{"formula": "Ga3Ni4Y2Si", "sg": "P-4m2", "xc": "v2-sregTM", "density of states within about 0.4 eV of the Fermi level [states/eV per atom]": 0.628}
{"formula": "Cd3Zn5Se8", "sg": "Pmm2", "xc": "HSE06", "computed widest gap near the Fermi level [eV]": 1.913, "computed gap between filled and empty levels [eV]": 1.913}
{"formula": "InLa2SrN", "sg": "P2/m", "case": "Ga atom occupying an In lattice site, 1/6 substitution", "xc": "PBEsol", "substitution energy [eV]": 0.37}
{"formula": "(11-20)-oriented RhAgRb2Cl6 surface", "sg": "P-3m1", "case": "film thickness 10.4 Å", "xc": "PBEsol", "remark": "doubtful: this method may have relaxed the cell to another structure than the given one", "surface energy [J/m²]": 0.16}
{"formula": "Cd2HgZnSe4", "sg": "Amm2", "case": "neutral Hg vacancy, 32-atom cell, from the pure elements", "xc": "MACE-MPA-0+D3(BJ) (machine-learned potential)", "formation energy [eV]": 1.09}
{"formula": "tiemannite (HgSe)", "case": "Ir atom occupying a Hg lattice site, 1/16 substitution", "xc": "AM05", "remark": "doubtful: it includes the strain energy of another functional's geometry", "substitution energy [eV]": 2.19}
{"formula": "(001)-oriented Ru4YP2 surface", "sg": "P4_2/mnm", "case": "film thickness 3.7 Å", "xc": "r2SCAN", "mean distance to the nearest neighbour [Å]": 2.347, "distance between the film's outermost nuclei [Å]": 2.066, "shortest distance between two atoms [Å]": 2.259}
{"formula": "AlZn8Mg3", "sg": "R3m", "case": "Ca atom occupying a Mg lattice site (next to 1 Al, 3 Mg and 12 Zn), 16.7% Ca substitution", "xc": "MS-B86bl", "density of states within about 0.4 eV of the Fermi level [states/eV per atom]": 0.317}
{"formula": "GeSi5", "sg": "Amm2", "case": "C substituting for Ge, 1 in 12", "xc": "LDA", "remark": "doubtful: it includes the strain energy of another functional's geometry", "substitution energy [eV]": 1.48}
{"formula": "(10-10)-oriented InSbTe2 surface", "sg": "R-3m", "case": "film thickness 6.4 Å", "xc": "WC", "ionization energy [eV]": 4.54}
{"formula": "TlAl3Ni6Y2", "sg": "C2/m", "xc": "TM", "remark": "doubtful: it includes the strain energy of another functional's geometry", "formation energy [eV per atom]": -0.42}
{"formula": "rhombohedral perovskite CuLaO3", "case": "Mo atom occupying a Cu lattice site, 1/8 substitution", "xc": "BEEF-vdW", "density of states within about 0.4 eV of the Fermi level [states/eV per atom]": 0.267}
{"formula": "(010)-oriented BiFePb2O6 surface", "sg": "C2/m", "case": "film thickness 5.7 Å", "xc": "HSE06", "remark": "not the ground state", "ionization energy [eV]": 6.38}
{"formula": "InBa2SbSe5", "sg": "P2_1", "case": "S atom occupying a Se lattice site (next to 1 In and 2 Sb), 1/20 substitution", "xc": "HSE03", "remark": "doubtful: the cells may differ in a second way, such as a distortion that only some of them made, so their differences needn't come from the stated change", "computed widest gap near the Fermi level [eV]": 1.246, "computed gap between filled and empty levels [eV]": 1.246, "lab value": "undoped InBa2SbSe5 (orthorhombic): band gap = 1.92 eV"}
{"formula": "SnRuCe", "sg": "C2/m", "xc": "HSE12s", "computed band gap [eV]": 0.00}
{"formula": "In4BaGe2", "sg": "P4_2/mnm", "case": "Sn atom occupying a Ge lattice site, 1/8 substitution", "xc": "r2SCAN", "substitution energy [eV]": -0.15}
{"formula": "(100)-oriented InIr surface", "sg": "C2/m", "case": "film thickness 6.5 Å", "xc": "r2SCAN", "remark": "doubtful: the cells may differ in a second way, such as a distortion that only some of them made, so their differences needn't come from the stated change", "work function [eV]": 4.10}
{"formula": "FeGeO3 clinopyroxene", "sg": "C2/c", "xc": "PBEsol", "magnetic moment [μB per atom]": 0.80}
{"formula": "Cu2GeS3", "sg": "Imm2", "case": "(100) surface, 7.5 Å film", "xc": "N12", "computed smallest direct gap [eV]": 0.340, "lab value": "bulk Cu2GeS3 (Cc): band gap = 1.59 eV (exciton photoluminescence)"}
{"formula": "NiCoAs", "sg": "P-62m", "xc": "MACE-MPA-0 (machine-learned potential)", "formation energy [eV per atom]": -0.17}
{"formula": "Al6Cu3Ni2Pt", "sg": "P4mm", "xc": "r2SCAN", "lattice constant a [Å]": 2.927, "lattice constant c [Å]": 17.86}
{"formula": "AlFe3V2", "sg": "P4/mmm", "xc": "PET-OMat-S (machine-learned potential)", "formation energy [eV per atom]": -0.29}
{"formula": "(010)-oriented Ti2HfMg3N6 surface", "sg": "C2/m", "case": "film thickness 9.2 Å", "xc": "HSEsol", "computed band gap [eV]": 2.08}
{"formula": "(0001)-oriented Pd3Pt3Mo surface", "sg": "P6_3/m", "case": "film thickness 4.5 Å", "xc": "optB88-vdW", "density of states within about 0.2 eV of the Fermi level [states/eV per atom]": 1.233}
{"formula": "La2Si2O7", "sg": "P1", "case": "P substituting for O (site 1 of 14), 1 in 28", "xc": "HSE06", "substitution energy [eV]": 6.62}
{"formula": "(100)-oriented Ni2PdPt2Fe2 surface", "sg": "C2/m", "case": "film thickness 8.1 Å", "xc": "r2SCAN+rVV10", "computed band gap [eV]": 0.00}
{"formula": "LaIr2B2C", "sg": "I4/mmm", "case": "(100) surface, 5.8 Å film", "xc": "HSE06", "computed band gap [eV]": 0.00}
{"formula": "(010)-oriented ZrAg2Sr2S5 surface", "sg": "C2/m", "case": "film thickness 5.8 Å", "xc": "LDA", "ionization energy [eV]": 4.93}
{"formula": "(100)-oriented RaPo3 surface", "sg": "P4/mbm", "case": "film thickness 8.2 Å", "xc": "PBEsol", "ionization energy [eV]": 4.84}
{"formula": "Rh2USi2", "sg": "Fmmm", "xc": "HSE06", "density of states within about 0.4 eV of the Fermi level [states/eV per atom]": 0.327, "largest spin moment on one atom [μB]": 2.080, "lab value": "Rh2USi2 (ThCr2Si2 type, I4/mmm): ordered moment = 1.95 μB (for U)"}
{"formula": "Zn6S2TeSe3", "sg": "P1", "xc": "Stillinger-Weber (force field)", "volume [Å³ per atom]": 22.8}
{"formula": "Hf5Si3", "sg": "P63/mcm", "xc": "HSE12s", "density of states within about 0.4 eV of the Fermi level [states/eV per atom]": 0.383}